Simulation summary

BaHI (#129) / DFT (PBE) / volume per atom 29.5 Å³/atom [experimental value: volume = 30.56 Å³/atom (diffraction)]
I3Cl (#2) / r2SCAN+D4 / theoretical density 4.32 g/cc / ΔE vs. competing phases 38 meV/atom
CsCoF4 (#123) / DFT (PBE) / formation energy from the elements -2.18 eV per atom
Li2NiF6 (#136) / hybrid DFT (HSE06) / theoretical smallest direct band-gap energy Eg,dir 4.11 eV
NiIr3AlSi3 (#146) / DFT (r2SCAN) / magnetic moment per atom 0.00 μ_B/atom
K2TiP2 (#72) / DFT (r2SCAN) / magnetic moment per atom 0.00 μ_B/atom
Sr2CuGa2O7 (#113) / DFT (r2SCAN) / volume per atom 14.6 Å³/atom
Ag2MgCl4 (#65) / hybrid DFT (HSE06) / theoretical energy gap 3.04 eV
OsV2O6 (#4) / DFT (r2SCAN) / volume per atom 10.0 Å³/atom
CaScAu2Si2 (P-6m2) / DFT (r2SCAN) / volume per atom 19.2 Å³/atom
Lu3BC3 (#63) / DFT (r2SCAN) / formation energy from the elements -0.64 eV per atom
Cs2PbBr4 (I4/mmm) / DD-r2SCANH with spin-orbit coupling / energy by which the lowest direct gap exceeds the band gap with the DD-r2SCANH functional 0.00 eV